Simulation summary

## Ag2InAuSn2 intermetallic (P-4m2)
r2SCAN+rVV10 results
enthalpy of formation: 0.06 eV/atom

## Ca3Mg intermetallic (P63/mmc)
PBEsol results
enthalpy of formation: -0.01 eV/atom

## SrAg3Ga2 (P6/mmm)
SCAN results
enthalpy of formation: -0.27 eV/atom

## Cu2Bi2O2SSe (P4mm)
r²SCAN results
remark: doubtful: it includes the strain energy of another functional's geometry
enthalpy of formation: -0.78 eV/atom

## barium aluminum gallium silicide (BaAl2GaSi) (I4mm)
rev-vdW-DF2 results
enthalpy of formation: -0.35 eV/atom

## LaIn2NC2 (P-3m1)
PBEsol results
enthalpy of formation: 0.69 eV/atom

## Ca2Co2AgAuGe4 (C222)
LDA results
remark: not the ground state; doubtful: it includes the strain energy of another functional's geometry
enthalpy of formation: -0.35 eV/atom

## ZrZn2Ga (Fm-3m)
PET-OMat-S (machine-learned potential) results
enthalpy of formation: -0.05 eV/atom

## tungsten phosphide (W3P) (Pm-3n)
r²SCAN results
enthalpy of formation: 0.24 eV/atom

## AgAlSe2 (R-3m)
PBEsol results
enthalpy of formation: -0.50 eV/atom

## cubic Laves phase SrPd2 (Fd-3m)
HSE06 results
remark: doubtful: it includes the strain energy of another functional's geometry
enthalpy of formation: -0.76 eV/atom

## CaPdAg4 intermetallic (F-43m)
PBEsol results
enthalpy of formation: -0.18 eV/atom

## Cd4SeS2Te (Pm)
PBEsol results
enthalpy of formation: -0.54 eV/atom

## Co2FeGa intermetallic (P4/mmm)
PET-OMat-S (machine-learned potential) results
enthalpy of formation: -0.18 eV/atom
experiment: Co2FeGa (Fm-3m): formation enthalpy -103 kJ/mol (give or take 0.027, at 298 K, by direct synthesis calorimetry)

## ScRhTe (F-43m)
RPA@r2SCAN results
enthalpy of formation: -1.13 eV/atom

## TaRh intermetallic (P4/mmm)
RPA@PBEsol results
remark: doubtful: it includes the strain energy of another functional's geometry
enthalpy of formation: -0.49 eV/atom

## SrMgZrPt2 intermetallic (I-4m2)
r2SCAN+rVV10 results
remark: doubtful: it includes the strain energy of another functional's geometry
enthalpy of formation: -0.86 eV/atom

## Ba4AsI5 (C2/m)
r²SCAN results
enthalpy of formation: -2.05 eV/atom

## Hf2TiS5Se (Cm)
PET-OMAD-S+D3(BJ) (machine-learned potential) results
enthalpy of formation: -1.56 eV/atom

## mercury magnesium zinc sulfide (HgMgZnS3) (Cm)
MACE-MPA-0 (machine-learned potential) results
enthalpy of formation: -0.77 eV/atom

## MoRh2Zn (P4/mmm)
HSE06 results
enthalpy of formation: -0.40 eV/atom

## Na2BeGeSe2S2 (C2)
PBEsol results
enthalpy of formation: -0.82 eV/atom

## Zr4TiHfN6 (P3m1)
PBEsol results
enthalpy of formation: -1.91 eV/atom

## SrLaAsS (R3m)
r2SCAN+D3(BJ)-ATM results
enthalpy of formation: -2.13 eV/atom

## D022 TaPt3 (I4/mmm)
HSE06 results
remark: doubtful: it includes the strain energy of another functional's geometry
enthalpy of formation: -0.88 eV/atom

## ordered GaAs0.8Sb0.2 (I-4m2)
optB88-vdW results
enthalpy of formation: -0.30 eV/atom

## yttrium zirconium lead antimonide (Y4Zr4Pb3Sb) (I4mm)
HSE06 results
enthalpy of formation: -0.68 eV/atom

## ScMn5 intermetallic (F-43m)
PBEsol results
remark: not the ground state
enthalpy of formation: 0.01 eV/atom

## ordered PbS0.2Te0.8 (R3m)
HSE06 results
enthalpy of formation: -0.31 eV/atom

## Na4H2O2BrCl (Pm)
LDA results
enthalpy of formation: -1.85 eV/atom

## NbMoRhAl (P4mm)
WC results
remark: doubtful: it includes the strain energy of another functional's geometry
enthalpy of formation: -0.35 eV/atom

## In3AlBi4 (P-43m)
LDA results
remark: doubtful: it includes the strain energy of another functional's geometry
enthalpy of formation: 0.02 eV/atom